Simulation summary

tantalum disilicide [I4/mmm, tetragonal] by GGA-PBEsol → calculated band gap Eg 0.00 eV [experiment: TaSi2 (P6422): band gap 0 eV (a metal, no gap)]
ordered Sn0.5Ge0.5Te0.5Se0.5 [Cm, monoclinic] by r²SCAN → ΔHf -0.20 eV/atom
Zr3Te2S (10-10) surface [R32, rhombohedral], 3.7 Å thin film by GGA-PBE → surface formation energy 0.84 J/m²
yttrium oxytelluride (100) surface [I4/mmm, tetragonal], 3.9 Å thin film by GGA-PBEsol → electron affinity (EA) 3.20 eV